Q: What does hybrid DFT (HSE06) give for TaRuFe4 intermetallic (F-43m, no. 216)?
A: The volume is 13.5 Å3/atom.

Q: What does MACE-MPA-0 (machine-learned potential) give for RuIr3 (Pm-3m)?
A: The volume is 14.3 Å3/atom.

Task: estimate the mBEEF result for Y2Sc3N5 (C2/m).
Answer: volume 12.8 Å3/atom

Task: estimate the DFT (PBEsol) result for HgAl2 intermetallic (Fm-3m, no. 225).
Answer: volume 20.3 Å3/atom

Task: estimate the PET-OMat-S (machine-learned potential) result for KAgH3 (I4/mmm).
Answer: volume 14.1 Å3/atom

Q: What does hybrid DFT (HSE06) give for the rubidium scandium sulfide RbScS2 (P63/mmc, no. 194)?
A: The volume is 24.3 Å3/atom.
Experiment gives RbScS2 (R-3m) a volume of 23.98 Å³/atom (293 K, diffraction).

Task: estimate the DFT (r2SCAN) result for VNb2 intermetallic (Cmmm, no. 65).
Answer: volume 16.5 Å3/atom

Task: estimate the DFT (r2SCAN) result for La2CuAg intermetallic (R3m, no. 160).
Answer: volume 29.5 Å3/atom

Task: estimate the PET-OMat-S (machine-learned potential) result for the scandium indium nitride Sc4InN5 (I4/m, no. 87).
Answer: volume 11.8 Å3/atom

Task: estimate the DFT (r2SCAN) result for Cs2SeF2Cl4 (I4/mmm) (+2.25% uniaxial strain along [110]).
Answer: volume 29.4 Å3/atom

Q: What does hybrid DFT (HSE06) give for TiWPtAl5 intermetallic (Pmm2, no. 25)?
A: The volume is 15.1 Å3/atom.

Task: estimate the rSCAN result for MnGa4 intermetallic (Im-3m, no. 229).
Answer: volume 17.2 Å3/atom

Task: estimate the PET-MAD-S 1.6 (machine-learned potential) result for Al7P2As3Sb2 (R3m, no. 160) (+1.5% equibiaxial strain in (10-10)).
Answer: volume 24.5 Å3/atom

Task: estimate the DFT (PBEsol) result for Ba4Cd4SiGe3 (I4mm, no. 107).
Answer: volume 27.7 Å3/atom

Task: estimate the DFT (r2SCAN) result for CeSH (P63/mmc, no. 194).
Answer: volume 17.3 Å3/atom

Task: estimate the hybrid DFT (HSE06) result for Al6P2AsSb3 (P3m1) (-1.5% biaxial strain in the (11-20) plane).
Answer: volume 24.6 Å3/atom